compound & symmetry & system & experiment & method & result \\
\hline
trigonal ordered In$_{0.5}$Ga$_{0.25}$Al$_{0.25}$O & No. 149 & - & - & DFT-PBEsol & density 6.628 g/cm³; mean distance to the nearest neighbour 2.024 Å; lattice constant a 5.108 Å; lattice constant c 12.98 Å \\
Mo & Im-3m & - & density 10.1 g/cm³ (293 K), a = 3.15 Å (bcc, 298 K) & DFT-PBEsol & density 10.37 g/cm³; mean distance to the nearest neighbour 2.713 Å; lattice constant a 3.132 Å; mean distance from the Mo site to its 8 nearest neighbours 2.713 Å \\
In2GaP3 & P3m1 & - & - & DFT-PBE & density 4.418 g/cm³; mean distance to the nearest neighbour 2.479 Å; lattice constant a 4.109 Å; lattice constant c 20.17 Å; mean distance from the P site to its 4 nearest neighbours 2.519 Å \\
vacancy-ordered double perovskite Cs$_{2}$SnCl$_{6}$ & - & +1.6% uniaxial strain along [001] & - & DFT-PBEsol & density 3.559 g/cm³; mean distance to the nearest neighbour 2.716 Å; shortest distance from Cl to its first shell of neighbours 2.449 Å; longest distance from Cl to its first shell of neighbours 2.456 Å; mean transverse strain -0.472 % \\
triclinic CdVAsO$_{6}$ & No. 2 & - & - & DFT-PBEsol & density 5.307 g/cm³; mean distance to the nearest neighbour 1.804 Å; lattice constant a 4.957 Å; lattice constant b 6.718 Å; lattice constant c 7.139 Å; mean distance from the As site to its 6 nearest neighbours 1.873 Å \\
tetragonal NaCuMgTe$_{2}$ & No. 115 & - & - & DFT-PBEsol & density 4.479 g/cm³; mean distance to the nearest neighbour 2.807 Å; lattice constant a 4.466 Å; lattice constant c 6.805 Å; mean distance from the Mg site to its 4 nearest neighbours 2.807 Å \\
greenockite (CdS) & - & - & density 4.84 g/cm³ (wurtzite), a = 4.137, c = 6.717 Å (wurtzite) & DFT-PBEsol & density 4.833 g/cm³; mean distance to the nearest neighbour 2.525 Å; lattice constant a 4.130 Å; lattice constant c 6.722 Å; mean distance from the S site to its 4 nearest neighbours 2.526 Å \\
monoclinic ordered Mg$_{2}$Zr$_{0.5}$Hf$_{0.5}$O$_{4}$ & No. 12 & - & - & DFT-PBEsol & density 5.016 g/cm³; mean distance to the nearest neighbour 2.031 Å; lattice constant a 10.68 Å; lattice constant b 6.037 Å; lattice constant c 6.276 Å; β of the conventional cell 125.9 ° \\
cubic K$_{2}$SbNbO$_{6}$ & No. 225 & - & - & DFT-PBE & density 4.959 g/cm³; mean distance to the nearest neighbour 2.172 Å; lattice constant a 8.046 Å; mean distance from the Sb site to its 6 nearest neighbours 2.021 Å \\
cubic IrCu$_{2}$Ti & No. 216 & - & - & DFT-PBE & density 11.04 g/cm³; mean distance to the nearest neighbour 2.617 Å; lattice constant a 6.045 Å; mean distance from the Ir site to its 8 nearest neighbours 2.617 Å \\
tetragonal Mg$_{3}$S$_{2}$Se & No. 139 & - & - & DFT-PBEsol & density 3.262 g/cm³; mean distance to the nearest neighbour 2.579 Å; lattice constant a 3.732 Å; lattice constant c 15.79 Å; mean distance from the Mg site to its 6 nearest neighbours 2.637 Å \\
monoclinic CuIn$_{5}$Te$_{8}$ & No. 5 & - & - & DFT-PBEsol & density 5.911 g/cm³; mean distance to the nearest neighbour 2.715 Å; lattice constant a 8.697 Å; lattice constant b 12.31 Å; lattice constant c 8.702 Å; β of the conventional cell 90.17 ° \\
beta-CsCl & - & - & density 3.23 g/cm³ (halite type, high-temperature phase), a = 6.94 Å (β, NaCl type) & DFT (r2SCAN) & density 3.248 g/cm³; mean distance to the nearest neighbour 3.504 Å; lattice constant a 7.008 Å; mean distance from the Cs site to its 6 nearest neighbours 3.504 Å \\
Pr3ZnC & Pm-3m & - & - & DFT-PBE & density 6.719 g/cm³; mean distance to the nearest neighbour 2.697 Å; lattice constant a 4.981 Å; mean distance from the Zn site to its 12 nearest neighbours 3.522 Å \\
rhombohedral AgTaO$_{3}$ & No. 167 & - & AgTaO3 (perovskite type): density 9.244 g/cm³ (X-ray cell volume) & DFT-PBEsol & density 9.347 g/cm³; mean distance to the nearest neighbour 2.066 Å; lattice constant a 5.477 Å; lattice constant c 13.82 Å; mean distance from the Ag site to its 6 nearest neighbours 2.590 Å \\
YAl2Si2 & P-3m1 & - & a = 4.195, c = 6.581 Å (diffraction) & DFT-PBEsol & density 3.365 g/cm³; mean distance to the nearest neighbour 2.583 Å; lattice constant a 4.179 Å; lattice constant c 6.493 Å; mean distance from the Y site to its 6 nearest neighbours 2.934 Å \\